[MACE-MPA-0 (machine-learned potential)] Ca3RhCu (P2_1/m, #11), -0.8% (100) biaxial strain: mean atomic volume = 25.2 Å^3/atom
[EAM (force field)] Ag2Ni5 (I4/mmm, #139): elastic stiffness coefficient c44 = 66.28 GPa, Hill-averaged Poisson ratio = 0.343, longitudinal acoustic velocity (polycrystalline average) = 4.214 km/s, v_t (polycrystal) = 2.061 km/s, elastic Debye temperature θ_D = 293.8 K
[HSE06 hybrid DFT] Sr2AlTaO6 (P4/mmm, #123), P4/mmm-ordered, unlike-pair fraction 33%: theoretical density = 6.612 g/cc, ⟨d_NN⟩ = 2.083 Å
[DFT (PBEsol)] Mg2ZrRh4Ge (P4/mmm): mean atomic volume = 14.8 Å^3/atom
[r2SCAN meta-GGA] Ti2TaVN2 (P4mm, #99): cell parameter a = 3.096 Å, c-axis length = 7.473 Å, theoretical density = 8.245 g/cc, ⟨d_NN⟩ = 2.012 Å, shortest Ta–neighbor distance in the first coordination shell = 2.091 Å, longest Ta bond length in the first coordination shell = 2.091 Å
[r2SCAN meta-GGA] IrNi3Cu4 (Cmm2, #35): net spin moment = 0.28 μ_B/atom
[DFT (PBEsol)] NpNi2 (R-3m, #166), uniaxial strain ε = +0.5% along [0001]: mean atomic volume = 13.9 Å^3/atom [experiment: unstrained NpNi2 (Fd-3m): volume = 14.90 Å³/atom (diffraction)]
[r2SCAN0] Cu2MgCl4 (Aem2, #39), pressurized to 1 GPa: calculated band gap E_g = 3.92 eV
[HISS] W3Co2Al3 (P-62m, #189), +2.4% (11-20) biaxial strain: calculated band gap E_g = 0.00 eV
[rVV10] BaCaRuGaO6 (F-43m, #216) (remark: not the ground state): mean atomic volume = 12.6 Å^3/atom
[DFT-LDA] NiAs-type TiTe, pressurized to 4.5 GPa: mean atomic volume = 19.4 Å^3/atom [experiment: TiTe (P63/mmc) at ambient pressure: volume = 20.34 Å³/atom (diffraction)]
[r2SCAN meta-GGA] ordered ScTa0.5Nb0.5O4 (Pnc2, #30), pressurized to 12 GPa (remark: doubtful): direction-averaged hole mass m_h (harmonic mean) = 0.911 m_e
[r2SCAN meta-GGA] MnFeIr2Co2Pb2 (P-4m2, #115): DOS within ~0.2 eV of E_F = 0.208 states/eV per atom, spin polarization near the Fermi level = 84.29 %, maximum site-projected spin moment = 3.888 μ_B
[DFT-LDA] TiSn2NbS8 (P3m1, #156): mean atomic volume = 19.9 Å^3/atom
[HSE06 hybrid DFT] EuCo4P3 (P4/mmm, #123), +1% (001) biaxial strain: mean atomic volume = 13.7 Å^3/atom
[r2SCAN+rVV10] TaWN (P4/nmm, #129): DOS within ~0.2 eV of E_F = 0.251 states/eV per atom
[PET-OMat-S (machine-learned potential)] NbAu5 (Cmmm, #65), +1% (001) biaxial strain: strain energy E_s = 1.005 meV per atom, average in-plane stress (σ_xx + σ_yy)/2 (tensile > 0) = 0.873 GPa
[DFT (PBEsol)] In4Pb3 (R-3m, #166), in the In4Sn3 lattice: calculated band gap E_g = 0.00 eV
[HSE12s] SrFeCr2O8 (P-3m1, #164), uniaxial strain ε = +1% along [11-20]: maximum site-projected spin moment = 4.254 μ_B
[DFT (PBEsol)] Ca4SnTe5 (I4/mmm, #139), pressurized to 6 GPa: calculated band gap E_g = 0.18 eV
[DFT-LDA] Ba2TiSnS6 (P4mm, #99) (remark: doubtful: it relaxed to a cell whose proportions differ from the given one's by over 8%): DOS within ~0.2 eV of E_F = 0.338 states/eV per atom
[DFT (PBEsol)] Ir3Co4Ni (P4mm), on the lattice of Ir3Co4Pt (remark: doubtful: the k-mesh, or the interpolation on it, may be too coarse): magnetocrystalline anisotropy energy (positive for an easy axis) = -0.377 meV per atom, E_MCA/V (easy axis positive) = -4.874 MJ/m³
[vdW-DF-C09] Sr4Pd2Au (R-3m, #166): DOS within ~0.2 eV of E_F = 0.565 states/eV per atom
[DFT (PBEsol)] SrHfN2O8 (P-3, #147): theoretical density = 5.136 g/cc, ⟨d_NN⟩ = 1.534 Å, cell parameter a = 4.636 Å, c-axis length = 7.334 Å, avg. NN distance at the N site (4 neighbors) = 1.373 Å